crystal; symmetry; case; theory; remark; result; experiment
CdSe2O5; C2/c; -; DFT (PBEsol); doubtful; hole mass (harmonic mean over directions) 1.706 m_e; -
HfZr2GeO8; Imm2; -; GLLB-SC; -; hole mass (harmonic mean over directions) 2.401 m_e; -
KMnH3; Pm-3m; -; r2SCAN meta-GGA; doubtful; hole mass (harmonic mean over directions) 6.155 m_e; -
BaAg2S2; P-3m1; -; PBE+D3(BJ); -; hole mass (harmonic mean over directions) 0.336 m_e; -
Al3SbAs2; P3m1; (0001) in-plane biaxial strain of -1.5%; PBEsol+D3; -; "hole mass (harmonic mean over directions) 0.240 m_e; energy relative to the unstrained cell 5.101 meV/atom; mean in-plane stress, positive in tension -2.218 GPa"; -
HfZrTi2S8; Cmm2; (001) in-plane biaxial strain of +2%; DFT (PBE); -; "hole mass (harmonic mean over directions) 0.293 m_e; energy relative to the unstrained cell 6.387 meV/atom; mean in-plane stress, positive in tension 2.403 GPa"; -
MgScGaO4; R3m; (0001) in-plane biaxial strain of -1.6%; DFT (PBEsol); doubtful; hole mass (harmonic mean over directions) 1.496 m_e; -
ordered Mg0.375Zn0.625O; P3m1; -; PBE+D3(BJ); -; hole mass (harmonic mean over directions) 0.859 m_e; -
Na2S; P42/mnm; -; r²SCAN+D3(BJ); doubtful; hole mass (harmonic mean over directions) 1.192 m_e; -
NiPS3; C2/m; (001) in-plane biaxial strain of -1%; rev-vdW-DF2; -; "hole mass (harmonic mean over directions) 0.738 m_e; largest spin moment on one atom 1.025 μB; energy relative to the unstrained cell 2.253 meV/atom; mean in-plane stress, positive in tension -1.885 GPa"; unstrained NiPS3 (monoclinic layered honeycomb, C2/m): ordered moment 1.05 μB (for Ni, quoted from earlier experiment)
HAlO2; Pa-3; [001] axis strained uniaxially by +1.6%; DFT (PBE); -; hole mass (harmonic mean over directions) 1.093 m_e; -
HfTiSi2O8; I-4m2; -1.2% biaxial strain in the (001) plane; DFT (PBE); -; "hole mass (harmonic mean over directions) 1.978 m_e; mean in-plane stress, positive in tension -4.547 GPa"; -
rutile-type CaBr2; -; under 1 GPa pressure; GLLB-SC; -; hole mass (harmonic mean over directions) 1.798 m_e; -
ordered AlSe0.5S0.5; R3m; -; PBE+D3; -; hole mass (harmonic mean over directions) 0.559 m_e; -
InGa2N3; Cm; -3% uniaxial strain along [010], other dimensions held; PW91; doubtful; hole mass (harmonic mean over directions) 0.209 m_e; -
Al2TaNbO8; Cm; (001) in-plane biaxial strain of -3%; DFT-LDA; doubtful; hole mass (harmonic mean over directions) 2.953 m_e; -
HfZrSn2S8; Pm; (001) in-plane biaxial strain of -1%; PBE+D3(BJ); -; "hole mass (harmonic mean over directions) 0.586 m_e; energy relative to the unstrained cell 1.317 meV/atom; mean in-plane stress, positive in tension -0.956 GPa"; -
Mg2SSe; P3m1; -; DFT (PBE); -; hole mass (harmonic mean over directions) 0.652 m_e; -
tetragonal Ruddlesden-Popper Sr3Hf2O7; I4/mmm; -; LAK; -; hole mass (harmonic mean over directions) 1.436 m_e; -
PdAs2; C2/c; -; r2SCAN meta-GGA; -; hole mass (harmonic mean over directions) 0.231 m_e; -
K2Te; Fm-3m; shear strain of +2.25% between the [001] and [110] directions; AM05; doubtful; hole mass (harmonic mean over directions) 2.485 m_e; -
HfTi2SiO8; Pmm2; -; PW91; -; hole mass (harmonic mean over directions) 1.909 m_e; -
Sn2HfTiO6; P4/mmm; -; DFT (PBEsol); -; hole mass (harmonic mean over directions) 0.336 m_e; -
InSc3N4; P-6m2; +1.5% shear strain between [11-20] and [0001]; r²SCAN+D3(BJ); -; "hole mass (harmonic mean over directions) 0.340 m_e; energy relative to the unstrained cell 1.158 meV/atom; shear stress 1.818 GPa"; -
CsRbClI; P4mm; (001) in-plane biaxial strain of -1.2%; r2SCAN meta-GGA; doubtful; hole mass (harmonic mean over directions) 1.251 m_e; -
KAs4O6I; P6/mmm; (0001) in-plane biaxial strain of +1.5%; SCAN; -; hole mass (harmonic mean over directions) 1.153 m_e; -
ScBa2NbO6; P4/mmm; (001) in-plane biaxial strain of +3%; DFT (PBE); -; "hole mass (harmonic mean over directions) 1.689 m_e; energy relative to the unstrained cell 23.08 meV/atom; mean in-plane stress, positive in tension 8.121 GPa"; -
matlockite-type BiOCl; -; -; WC; -; hole mass (harmonic mean over directions) 1.119 m_e; -
Cs2AgBiCl6 double perovskite; Fm-3m; -; DFT-LDA; -; hole mass (harmonic mean over directions) 0.334 m_e; -
Cd3HgS3Se; Pm; under uniaxial strain of +3% in the [001] direction, other dimensions fixed; DFT (PBEsol); doubtful: the gap is so narrow that the bands may be inverted; hole mass (harmonic mean over directions) 0.117 m_e; -
GaN; -; (0001) in-plane biaxial strain of +2%; DFT (PBEsol); -; "hole mass (harmonic mean over directions) 0.362 m_e; energy relative to the unstrained cell 11.46 meV/atom; mean in-plane stress, positive in tension 7.962 GPa"; unstrained GaN (hexagonal, P63mc): hole mass 0.6 m_e (298 K)
Y2HfTiO7; Cm; -; r2SCAN meta-GGA; doubtful; hole mass (harmonic mean over directions) 3.590 m_e; -